First-principles data

monoclinic In2AlSe2S2 [No. 12] | PBEsol | longitudinal speed of sound in a polycrystal: 4.236 km/s | transverse speed of sound in a polycrystal: 2.398 km/s | elastic Debye temperature: 285.4 K
orthorhombic Al3GaP2As2 [No. 25] | RS-DDH | calculated band gap: 2.1 eV
C15 LaNi2 [Fd-3m] | HSE06 | density of states within about 0.2 eV of the Fermi level: 0.426 states/eV per atom
cubic InNi2Ti [No. 225] | TM | energy of formation: -0.4 eV per atom [experiment: formation enthalpy = -114 kJ/mol (by high-temperature direct reaction calorimetry)]
monoclinic ScYLi2Se3S [No. 6] | PBEsol | volume: 20 Å³ per atom
La2FeSn [R3m] | PET-OMat-S (machine-learned potential) (remark: not the ground state) | volume: 27 Å³ per atom
monoclinic Sn2AgP3 [No. 9] | PBEsol | mean distance from the P site to its 4 nearest neighbours: 2.510 Å
monoclinic Bi2CaS3O [No. 8] | WC (remark: doubtful: it includes the strain energy of another functional's geometry) | energy of formation: -1.1 eV per atom